First-principles data

Within r2SCAN+D3(BJ), Cu<sub>2</sub>MoCl<sub>6</sub> (space group R-3) (+1.5% biaxial strain in the (0001) plane) is found to have a density of states within about 0.2 eV of the Fermi level of 0.515 states/eV per atom, a spin polarisation near the Fermi level of 99.95 %, a largest spin moment on one atom of 2.044 μB, an energy relative to the unstrained cell of 1.570 meV/atom and a mean in-plane stress, positive in tension of 0.932 GPa.

CoZn<sub>3</sub> (space group I4/mmm) (on the lattice of CoNi3) was studied in HISS, where its density of states within about 0.2 eV of the Fermi level equals 0.251 states/eV per atom, its spin polarisation near the Fermi level equals -19.34 % and its largest spin moment on one atom equals 1.131 μB.

Within HSE06, ZrTi2N3 (space group I4/mmm) (-1.5% uniaxial strain along [110]) is found to have a density of states within about 0.2 eV of the Fermi level of 0.284 states/eV per atom.

IrCuZnGa (space group I-4m2) (+2.4% biaxial strain in the (001) plane) was studied in r2SCAN+rVV10, where its density of states within about 0.2 eV of the Fermi level equals 0.331 states/eV per atom and its mean Fermi velocity equals 7.418 10⁵ m/s.

Within PBEsol, UPSe (space group P4/nmm) (+2.4% uniaxial strain along [001]) is found to have a density of states within about 0.2 eV of the Fermi level of 1.921 states/eV per atom, a spin polarisation near the Fermi level of 80.90 %, a largest spin moment on one atom of 1.848 μB, an energy relative to the unstrained cell of 2.647 meV/atom and a uniaxial stress, positive in tension of 1.772 GPa. In experiments on unstrained UPSe (P4/nmm), the ordered moment is 1.35 μB (for U, 4 K, neutron powder diffraction).

Within optB86b-vdW, rock-salt YSb (space group Fm-3m) (on the lattice of USb) is found to have a density of states within about 0.2 eV of the Fermi level of 0.144 states/eV per atom.

Within HSE06+D3(BJ), HfMoSe4 (hafnium molybdenum selenide) (space group Cm, #8) is found to have a density of states within about 0.2 eV of the Fermi level of 0.216 states/eV per atom.

Within r2SCAN+SOC, ZnZrPd<sub>2</sub> (space group P6<sub>3</sub>/mmc) (on the lattice of MgZrPd2) is found to have a density of states within about 0.2 eV of the Fermi level of 0.562 states/eV per atom.

MoP (space group P63/mmc) (+1% biaxial strain in the (0001) plane) was studied in TPSS, where its density of states within about 0.2 eV of the Fermi level equals 0.426 states/eV per atom and its mean Fermi velocity equals 5.856 10⁵ m/s.

BeFe2Si (space group Fm-3m) (on the lattice of CoFe2Si) was studied in r2SCAN, where its density of states within about 0.2 eV of the Fermi level equals 1.100 states/eV per atom, its mean Fermi velocity equals 3.215 10⁵ m/s, its spin polarisation near the Fermi level equals -68.43 % and its largest spin moment on one atom equals 2.213 μB.

Within LDA, Ba<sub>2</sub>FePbO<sub>6</sub> (space group Fm-3m) (at 12 GPa) (remark: not the ground state) is found to have a density of states within about 0.2 eV of the Fermi level of 0.405 states/eV per atom, a spin polarisation near the Fermi level of -76.77 % and a largest spin moment on one atom of 2.540 μB.

Within LDA, La4Au3Ag (space group Pmm2) is found to have a density of states within about 0.2 eV of the Fermi level of 0.803 states/eV per atom.